DFT results

Crystal	Symmetry	System	lab value	Functional	Remark	Computed E$_g$ [eV]
orthorhombic ordered Mg$_{0.25}$Zn$_{0.75}$O(100)	Cmcm	film thickness 7.8 Å	Mg0.25Zn0.75O (alloy, P63mc): band gap = 3.83 eV (film, optical absorption)	r2SCAN meta-GGA	-	0.00
orthorhombic K$_2$TlPO$_4$(100)	Imm2	film thickness 5.7 Å	-	DFT-LDA	doubtful	3.28